DFT results

Within LDA, monoclinic Hg8Te3Se5 (space group Cm, no. 8) (remark: doubtful: the gap is so narrow that the bands may be crossed or inverted) is found to have a calculated smallest direct gap of 0.079 eV.
Within HSE06, tetragonal Pb2SnSiSb4 (space group I-4, no. 82) (under an applied pressure of 3 GPa) is found to have a calculated band gap of 0.0 eV.
monoclinic SnReS4 (space group C2/m, no. 12) (under an applied pressure of 4 GPa) was studied in LDA, where its magnetic moment equals 0.0 μB per atom.
CaCu6Si2 (space group P4/mmm) was studied in HSE06, where its lowest optical phonon at the zone centre (negative if imaginary) equals 66.33 cm⁻¹.
Within PBEsol, tetragonal PtPd3Ni4 (space group I4/mmm, no. 139) (under biaxial strain of +1.5% in the (001) plane) is found to have a volume of 13 Å³ per atom.
Within PBEsol, Cd4Hf3SnO12 (space group P-1) (-3% uniaxial strain along [001]) is found to have a median energy of the optical transitions of 7.513 eV, an energy relative to the unstrained cell of 9.393 meV/atom and a uniaxial stress, positive in tension of -8.065 GPa.
Within r2SCAN+D3(BJ), rhombohedral PbZn3Se4 (space group R3m, no. 160) (remark: doubtful: it includes the strain energy of another functional's geometry) is found to have a formation energy of -0.7 eV per atom.
reidite (zirconium orthosilicate) (space group I4_1/a, no. 88) (+1.5% biaxial (110) strain at constant perpendicular cell length) was studied in HSE06+BSE, where its binding energy of the lowest direct exciton equals 0.792 eV, its energy of the lowest bright exciton equals 5.220 eV and its refractive index at 589 nm with excitons equals 2.122. Measurements on unstrained ZrSiO4 (zircon, I41/amd) find a refractive index of 1.923 (at 589 nm, approximate).
Within PBEsol, tetragonal Pd4GeSi (space group P4/mmm, no. 123) is found to have a formation energy of -0.6 eV per atom.
trigonal Pb5SnSe6 (space group P-3m1, no. 164) ([0001] axis strained uniaxially by +1%) was studied in SG4, where its energy relative to the unstrained cell equals 0.386 meV/atom and its uniaxial stress, positive in tension equals 0.459 GPa.
monoclinic Sc3SbSe2Te4 (space group Pm, no. 6) was studied in Hartree-Fock, where its calculated smallest direct gap equals 6.331 eV.
monoclinic Ir2SnPb7 (space group Cm, no. 8) (+1.5% biaxial (001) strain at constant perpendicular cell length) was studied in PBEsol, where its density of states within about 0.2 eV of the Fermi level equals 0.458 states/eV per atom, its energy relative to the unstrained cell equals 5.825 meV/atom and its mean in-plane stress, positive in tension equals 2.355 GPa.
Within r2SCAN, CoPt3 (space group Pm-3m) (+1% uniaxial strain along [001], other dimensions held) is found to have a magnetic moment of 0.8 μB per atom. As measured, unstrained Co0.25Pt0.75 (Pm-3m) has a saturation moment per atom of 0.7 μB.
Within PBEsol+DMFT, tetragonal MoMnAs (space group P4/nmm, no. 129) is found to have a largest lasting moment of a d shell in the paramagnet of 2.999 μB and a largest instantaneous moment of a d shell of 3.289 μB.
B19 WIr ([001] axis strained uniaxially by +1.2%) was studied in r2SCAN, where its longest distance from Ir to its first shell of neighbours equals 2.827 Å and its mean transverse strain equals -0.282 %.
In2GaAl2P5 (space group I-4m2) was studied in MACE-MPA-0 (machine-learned potential), where its volume equals 23 Å³ per atom.
monoclinic ZnN6 (space group C2, no. 5) (under an applied pressure of 2 GPa) was studied in TPSSh, where its onset of strong absorption (10 per μm) equals 4.730 eV, its reflectance at 589 nm equals 11.43 %, its refractive index at 589 nm equals 2.021, its extinction coefficient at 589 nm equals 0.000, its refractive index at 193 nm equals 2.736 and its extinction coefficient at 193 nm equals 1.951.
Within PBEsol, monoclinic CdBi2O4 (space group C2/m, no. 12) is found to have a volume of 16 Å³ per atom. In the lab, CdBi2O4 (I41/amd) shows a volume of 17.49 Å³/atom (293 K, diffraction).
Within r2SCAN, EuCu2Al (space group R-3m) is found to have a bulk modulus of 60 GPa.
Within WC, tetragonal Zr3Te (space group I-4, no. 82) is found to have a density of states within about 0.4 eV of the Fermi level of 0.831 states/eV per atom.
tetragonal LaScAl2O6 (space group P4/mmm, no. 123) ([100], [001] shear strain component = +2.25%) was studied in PBEsol, where its hole mass (harmonic mean over directions) equals 0.769 m_e, its energy relative to the unstrained cell equals 2.053 meV/atom and its shear stress equals 2.888 GPa.
beta-magnesium molybdate ([100] axis strained uniaxially by +3%) was studied in HSE06, where its calculated smallest direct gap equals 5.324 eV, its energy relative to the unstrained cell equals 3.901 meV/atom and its uniaxial stress, positive in tension equals 3.262 GPa. In the lab, MgMoO4 (C2/m) shows an optical gap of 4.97 eV (the energy at which the edge's Urbach tails converge, from 100 to 500 K, by optical absorption, on a single crystal).
monoclinic ZrMo2Se8 (space group C2/m, no. 12) was studied in r2SCAN+D3(BJ), where its formation energy equals -0.5 eV per atom.
tetragonal BaPt2Sb2 (space group I4/mmm, no. 139) was studied in MACE-MPA-0 (machine-learned potential) (remark: without LO-TO splitting), where its highest zone-center phonon equals 144 cm⁻¹.